Ba5Nb4O15 (P-3m1), Sb substituting for Nb (3-fold site), 1 in 4 by DFT (r2SCAN) → energy of substitution 5.67 eV
tetragonal MoCo<sub>3</sub>Si<sub>5</sub> (I-4m2), Ni<sub>Co</sub> defect (next to 8 Si), 1 of 12 replaced by hybrid DFT (HSE06) → N(E) within ~0.4 eV of E<sub>F</sub> 0.176 states/eV per atom
monoclinic Sc<sub>2</sub>CrF<sub>8</sub> (C2/m) by hybrid DFT (HSE06) → unit cell dimension a 8.555 Å, b-axis lattice constant 6.513 Å, lattice parameter c 5.224 Å, ρ<sub>calc</sub> 3.434 g/cc, avg. NN distance r<sub>NN</sub> 2.028 Å, ∠(a, c) of the conventional cell 102.4 degrees
tetragonal Hg<sub>2</sub>Zn<sub>3</sub>S<sub>4</sub>Se (I-4m2) by DFT-PBEsol → elastic tensor component C<sub>13</sub> 58.91 GPa, elastic tensor component C<sub>33</sub> 89.83 GPa, elastic tensor component C<sub>44</sub> 34.15 GPa, ν (Hill average) 0.341, v<sub>L</sub> (polycrystal) 4.081 km/s, shear sound speed (polycrystalline) 2.007 km/s
hexagonal zirconium diselenide (P6<sub>3</sub>mc), 2D form, thickness 1 layer by HSE12 → calculated energy band gap 1.45 eV [expt.: ZrSe2 (P-3m1): band gap = 1.1 eV (film, doped, 1 layer, 300 K, ARPES)]
monoclinic Hf<sub>3</sub>TiS<sub>4</sub>Se<sub>4</sub> (Cm), 2D form, 2L by HSE03 → ionization energy 6.08 eV
tetragonal Ti<sub>8</sub>RuIr<sub>15</sub>Al<sub>8</sub> (I-4m2) by r2SCAN+SOC → N(E) within ~0.4 eV of E<sub>F</sub> 0.262 states/eV per atom
tetragonal La<sub>4</sub>Ag<sub>2</sub>O (I4/mmm), (100) face, 12.4 Å thick film by WC (remark: doubtful: it includes the strain energy of another functional's geometry) → γ<sub>surf</sub> 1.04 J m⁻²
In2Ga4Te5Se, sheet by TASK (remark: doubtful) → EA 3.03 eV
monoclinic PbSnSSe (P2/m), In<sub>Pb</sub> defect (next to 4 S and 2 Se), 1 of 8 replaced by BLYP (remark: doubtful: it includes the strain energy of another functional's geometry) → energy of substitution 0.26 eV
rhombohedral Zr<sub>3</sub>NbN<sub>4</sub> (R-3m), Mo<sub>Nb</sub> defect, 1 of 4 replaced by r2SCAN+SOC → N(E) within ~0.4 eV of E<sub>F</sub> 0.344 states/eV per atom
orthorhombic La<sub>2</sub>YNi (Pnma), (100) face, 10.4 Å thick film by hybrid DFT (HSE06) → calculated energy band gap 0.00 eV
cubic LiNbIrAl (F-43m) by DFT (r2SCAN) (remark: doubtful: the gap is so narrow that the bands may be inverted) → reciprocal of the direction-averaged inverse hole effective mass 0.244 m0
trigonal LiBa<sub>3</sub>Ta<sub>2</sub>O<sub>9</sub> (P-3m1), Nb<sub>Ta</sub> defect, 1 of 6 replaced by DFT (r2SCAN) (remark: doubtful) → energy of substitution 0.68 eV
hexagonal Y<sub>6</sub>Ga<sub>2</sub>Al (P-62m), V<sub>Y</sub><sup>×</sup> defect (12-fold site), supercell size: 27 atoms, reference: pure elements by DFT (r2SCAN) → E<sub>f</sub> 1.63 eV
orthorhombic calcium silicon nitride (Pna2<sub>1</sub>), C<sub>N</sub> defect (site 1 of 2), 1 of 16 replaced by DFT (r2SCAN) → calculated maximum bandgap in the neighbourhood of the Fermi energy 2.565 eV, calculated electronic gap between occupied and empty levels 0.962 eV [expt.: undoped CaSiN2 (orthorhombic, Pbca): optical gap = 4.16 eV (approximate value, diffuse reflection spectrum)]